Crystal, Space group, Case, Theory, Remark, Result, experiment
Na2MnCl4, Pbam, "neutral Cl vacancy (5-fold site), 28-atom cell", AM05, -, total spin magnetic moment of the cell 19 μ_B; maximum local spin moment 4.101 μ_B, -
NiAl5, P2/m, "(001) surface, 19.7 Å film", DFT-LDA, "doubtful: the cells may differ in a second way, such as a distortion that only some of them made, so their differences needn't come from the stated change", DOS within ~0.2 eV of E_F 0.389 states/eV per atom, -
Ga2TeSe, P3m1, "sheet, 2 layers", MACE-MPA-0+D3(BJ) (machine-learned potential), -, energy of cleavage 0.4 J/m^2, -
Bi3V3N8, Pm, "neutral Bi vacancy (site 3 of 3), 28-atom cell", DFT (PBE), -, average outward displacement of the defect's nearest neighbors 0.155 angstrom; largest displacement of a host atom 0.296 angstrom, -
(010) HfPdSi surface, Pnma, 7.7 Å thick film, revPBE, doubtful: it includes the strain energy of another functional's geometry, specific surface energy 2.1 J/m^2, -
Zr5CuSn3, P63/mcm, -, DFT (PBE), -, length of lattice vector a 8.672 angstrom; cell length c 5.889 angstrom; mass per unit volume 7.584 g/cm^3; mean NN distance 2.850 angstrom; average bond length from Cu to its 8 closest atoms 2.775 angstrom, "a = 8.6, c = 5.868 Å (X-ray diffraction)"
Zr2CN, P4/mmm, "(110) surface, 11.6 Å film", DFT (PBE), -, DOS within ~0.2 eV of E_F 0.246 states/eV per atom, -
Nb, Im-3m, -, DFT (PBE), -, DOS within ~0.2 eV of E_F 1.548 states/eV per atom; mean Fermi speed 5.514 10⁵ m/s, -
WN, P63/mmc, "neutral N-site vacancy, 32-atom supercell", DFT (PBEsol), -, DOS within ~0.4 eV of E_F 0.346 states/eV per atom, -
rocksalt AgCl, -, -, HSE06@PBE, -, computed maximum bandgap in the neighbourhood of the Fermi energy 2.339 eV; computed E_gap (HOMO-LUMO) 2.339 eV, band gap = 3.2 eV (298 K)
(11-20) HgMg3S3Se surface, P3m1, 8.3 Å thick film, DFT (PBE), -, mean NN distance 2.441 angstrom; distance between the top and bottom atomic planes of the slab 6.696 angstrom; shortest interatomic distance 2.372 angstrom, -
Cd6S3TeSe2, P31m, -, DFT (PBEsol), -, directional harmonic mean hole mass ⟨1/m_h*⟩⁻¹ 0.173 m0, -